Calculated properties

Formula & Symmetry & System & Functional & Remark & Result & experimental value \\
\hline
cubic Na$_{6}$MnCl$_{8}$ & Fm$\bar{3}$m, no. 225 & -1.5% uniaxial strain along [110] & MACE-MPA-0 (machine-learned potential) & - & strain energy 0.498 meV atom⁻¹; tension-positive uniaxial stress -0.439 GPa & - \\
W2S3Se & Pmm2 & - & PBE+rVV10L & doubtful: it includes the strain energy of another functional's geometry & formation energy from the elements -0.8 eV per atom & - \\
tetragonal ordered GaP$_{0.75}$As$_{0.25}$ & I$\bar{4}$2m, no. 121 & - & DFT-LDA & - & m$_{h}$* (harmonic average over directions) 0.171 m_e; Voigt–Reuss–Hill shear modulus 53.73 GPa; VRH-averaged elastic modulus E 133.3 GPa; stiffness matrix element C11 136.2 GPa; stiffness matrix element C12 60.44 GPa & - \\
tetragonal Zr$_{2}$OsCu & P4/mmm, no. 123 & +1.6% uniaxial strain along [110] & SevenNet-l3i5 (machine-learned potential) & - & volume 18 Å3/atom & - \\
orthorhombic lanthanum tritelluride & Cmcm, no. 63 & +1% uniaxial strain along [010] & PBE+D3(BJ) & - & a-axis lattice constant 4.376 Å; b 26.27 Å; c-axis lattice parameter 4.368 Å; volumetric mass density 6.901 g cm⁻³; ⟨d$_{NN}$⟩ 3.161 Å; shortest Te–X distance (X in the first shell) 3.091 Å & LaTe3 (Cmcm): a = 4.404, c = 4.421 Å (single crystal, synchrotron X-ray diffraction, on the paper's own axes); unstrained LaTe3 (orthorhombic (pseudotetragonal), Cmcm): density 6.88 g/cm³ \\
tetragonal YScN$_{2}$ & P4/mmm, no. 123 & - & r2SCAN meta-GGA & - & theoretical lowest direct bandgap 0.446 eV & - \\
diindium trisulfide & - & 2D form & HSEsol & - & VBM depth below vacuum 6.5 eV & - \\
half-Heusler YAuSn & F-43m & - & HSE06 hybrid DFT & - & theoretical lowest direct bandgap 1.689 eV & - \\
rhombohedral cadmium dichloride & R$\bar{3}$m, no. 166 & - & vdW-DF-cx & - & volume 25 Å3/atom & volume 24.94 Å³/atom (diffraction) \\
trigonal ZrSi$_{5}$Ge$_{6}$ & P3m1, no. 156 & - & GGA-PBEsol & - & volume 23 Å3/atom & - \\
rhombohedral ScIn$_{2}$AlO$_{6}$ & R3, no. 146 & - & GGA-PBE & doubtful: it includes the strain energy of another functional's geometry & formation energy from the elements -2.3 eV per atom & - \\
tetragonal EuAl$_{4}$ & I4/mmm, no. 139 & - & PET-OMat-S (machine-learned potential) & - & wavenumber of the lowest-lying optical phonon at the Brillouin zone centre (negative if imaginary) 86.04 cm-1 & - \\
NdCo2Ge & Pnma, no. 62 & - & GGA-PBE & - & volume 17 Å3/atom & - \\
orthorhombic CdHg$_{2}$ZnTe$_{4}$ & Pmm2, no. 25 & +2.4% uniaxial strain along [001] & Stillinger-Weber (force field) & - & strain energy 2.104 meV atom⁻¹; tension-positive uniaxial stress 0.878 GPa & - \\
NbWMo2 & P2/m & -1% biaxial strain in the (001) plane & GGA-PBE & - & longest Nb–X distance (X = first-shell neighbor) 2.810 Å; (001) out-of-plane strain 1.024 % & - \\
hexagonal Ta$_{2}$InSnS$_{4}$ & P$\bar{6}$m2, no. 187 & -0.75% uniaxial strain along [0001] & PET-OMat-S (machine-learned potential) & - & strain energy 0.429 meV atom⁻¹; tension-positive uniaxial stress -0.879 GPa & - \\
huntite-type YGa$_{3}$B$_{4}$O$_{12}$ & R32, no. 155 & - & GGA-PBE & - & theoretical energy gap 4.4 eV & - \\
tetragonal ZrCuSi$_{2}$ & P4/nmm, no. 129 & -1% biaxial strain in the (001) plane & GGA-PBE & - & near-Fermi-level density of states (DOS, window half-width ≈ 0.2 eV) 0.374 states/eV per atom & - \\
hexagonal MoSSe & P6$_{3}$mc, no. 186 & +0.8% biaxial strain in the (0001) plane & GFN1-xTB (tight binding) & doubtful: it relaxed to a cell whose proportions differ from the given one's by over 8%; without LO-TO splitting & highest phonon wavenumber at q = 0 (without LO–TO splitting) 362 cm-1 & MoSSe (Janus 2H-type monolayer, P3m1): highest zone-centre phonon 441 cm⁻¹ (monolayer, 298 K, Raman) \\
chalcopyrite cadmium silicon diarsenide & - & - & mBJ & - & theoretical lowest direct bandgap 1.461 eV & band gap 1.55 eV (chalcopyrite, at Γ) \\
trigonal MgZn$_{5}$O$_{6}$ & P3m1, no. 156 & +2% biaxial strain in the (0001) plane, other dimensions held & GGA-PBEsol & - & ⟨d$_{NN}$⟩ 2.001 Å; shortest O–X distance (X in the first shell) 1.992 Å; longest O–X distance (X = first-shell neighbor) 2.010 Å & - \\
orthorhombic ordered PdGe$_{0.5}$Si$_{0.5}$ & Pmm2, no. 25 & - & GGA-PBE & - & near-Fermi-level density of states (DOS, window half-width ≈ 0.2 eV) 0.417 states/eV per atom; mean Fermi velocity ⟨v$_{F}$⟩ 6.843 10⁵ m/s & - \\
trigonal Ge$_{3}$C & P3m1, no. 156 & - & GGA-PBE & - & volumetric mass density 5.373 g cm⁻³; ⟨d$_{NN}$⟩ 2.151 Å; a-axis lattice constant 3.641 Å; c-axis lattice parameter 6.189 Å; mean distance between the carbon site and the 4 closest atoms 2.142 Å & - \\
hexagonal HgSbTe$_{2}$ & P$\bar{6}$m2, no. 187 & - & SevenNet-0 (machine-learned potential) & - & wavenumber of the lowest-lying optical phonon at the Brillouin zone centre (negative if imaginary) -79.16 cm-1 & - \\
rhombohedral ordered CdS$_{0.5}$Se$_{0.5}$ & R$\bar{3}$m, no. 166 & +1.6% biaxial strain in the (0001) plane & GGA-PBE & - & strain energy 3.724 meV atom⁻¹; mean in-plane stress σ$_{∥}$ (positive = tensile) 1.645 GPa & - \\
orthorhombic NaMnF$_{4}$ & Cmmm, no. 65 & - & GGA-PBEsol & - & highest spin moment of any atom 3.656 μB & NaMnF4 (P21/c): ordered moment 3.52 μB (for Mn, at a low temperature, by neutron diffraction, on a powder) \\
cubic Eu$_{3}$CdO$_{4}$ & Pm$\bar{3}$m, no. 221 & - & MACE-MPA-0 (machine-learned potential) & - & wavenumber of the lowest-lying optical phonon at the Brillouin zone centre (negative if imaginary) 85.14 cm-1 & - \\
monoclinic NaLiMn$_{3}$O$_{6}$ & C2, no. 5 & - & SevenNet-0+D3(BJ) (machine-learned potential) & - & volume 11 Å3/atom & - \\
CaBaTi2O6 & P4/mmm & - & GGA-PBE & - & formation energy from the elements -3.1 eV per atom & - \\
B1 indium mononitride & - & - & GGA-PBEsol & doubtful: so small a gap may close between the k-points & theoretical energy gap 0.0 eV & InN (P63mc): band gap 0.69 eV \\
trigonal ordered Hf$_{0.5}$Zr$_{0.5}$Se$_{2}$ & P$\bar{3}$m1, no. 164 & +1.2% shear strain between [1-100] and [11-20] & PET-OMAD-S+D3(BJ) (machine-learned potential) & - & wavenumber of the lowest-lying optical phonon at the Brillouin zone centre (negative if imaginary) 35.14 cm-1 & - \\
tetragonal BiOCl & P4/nmm & at 8 GPa & PET-OMat-S+D3(BJ) (machine-learned potential) & - & wavenumber of the lowest-lying optical phonon at the Brillouin zone centre (negative if imaginary) 84.10 cm-1 & - \\